Simulation summary

When Sn5STe4 (R-3m) is calculated with M08-HX (remark: doubtful), the theoretical band gap is 2.0 eV. When Ga5Al3P5As3 (P3m1) is calculated with r2SCAN (remark: doubtful), the lattice thermal conductivity along the c axis at 300 K is 24.10 W/(m K). We ran PBEsol+U on cubic perovskite MoBaO3 (Pm-3m) and found that its density of states within about 0.2 eV of the Fermi level is 0.364 states/eV per atom. We ran SCAN on LiIrS2 (R-3m) and found that its theoretical band gap is 1.4 eV. Experimentally, unstrained GaSb (zincblende, F-43m) has a band gap of 0.81 eV (4 K). When zinc-blende gallium antimonide (+2.4% biaxial strain in the (111) plane, other dimensions held) is calculated with optB86b-vdW, the theoretical band gap is 0.0 eV. When PtTiSc2N (P4/mmm) is calculated with HSE06, the density of states within about 0.2 eV of the Fermi level is 0.568 states/eV per atom. When InMg5 (P-62m) is calculated with optB86b-vdW, the formation energy is 0.0 eV per atom. We ran BEEF-vdW on BiSr2Cl (R-3m) and found that its theoretical smallest direct gap is 0.608 eV. We ran PBEsol+D3(BJ) on Sb4Se4I3Cl (Cm) and found that its theoretical smallest direct gap is 0.581 eV. We ran vdW-DF-C09 on BaIr2Ni (R3m) (remark: doubtful: it includes the strain energy of another functional's geometry) and found that its formation energy is 0.0 eV per atom. When ordered GaAs0.75Sb0.25 (P-4m2) is calculated with MS-B86bl, the volume is 25 Å³ per atom. We ran PBEsol on MgCs2GeCl6 (Fm-3m) and found that its mean electron effective mass is 0.42 electron masses.